ordered SnSSe₀.₅Te₀.₅ (P3m1, No. 156), under uniaxial strain of +1% in the [1-100] direction by r2SCAN+D3(BJ) → lattice constant a 3.828 Å, lattice constant c 12.39 Å, density 5.403 g/cm³, mean distance to the nearest neighbour 2.675 Å, shortest distance from Sn to its first shell of neighbours 2.611 Å, longest distance from Sn to its first shell of neighbours 2.894 Å
Bi₂Te₃ (R-3c, No. 167) by r2SCAN+D4 → volume 37.9 Å³/atom; vs expt.: Bi2Te3 (R-3m): volume = 33.95 Å³/atom (diffraction)
Mg₃BN₃ (P4/mmm, No. 123), under uniaxial strain of +2.4% in the [001] direction by DD-r2SCANH → calculated band gap 2.18 eV
Cs₂SiClBr₅ (I4mm, No. 107) by PBEsol → elastic constant C33 17.53 GPa, elastic constant C44 7.63 GPa, Poisson's ratio (Hill average) 0.263, longitudinal speed of sound in a polycrystal 2.143 km/s, transverse speed of sound in a polycrystal 1.215 km/s, elastic Debye temperature 126.0 K
CsK2InCl6 (R-3) by r2SCAN → highest zone-centre vibration of the computed cell 269.8 cm⁻¹, energy of mixing from K3InCl6 and Cs3InCl6 in the R-3 structure 16.80 meV/atom
Mg2SiO4 (P-3m1), +2.4% uniaxial strain along [11-20] by r2SCAN → static dielectric constant 8.1; vs expt.: unstrained Mg2SiO4 (forsterite, Pnma): static permittivity = 6.2 (298 K)
Ir4As4Te3Se (R3) by PBEsol → longitudinal speed of sound in a polycrystal 5.123 km/s, transverse speed of sound in a polycrystal 2.963 km/s, elastic Debye temperature 366.5 K
ordered Zr₂Sn₀.₅Ge₀.₅ (Imma, No. 74) by HSE06 → volume 21.4 Å³/atom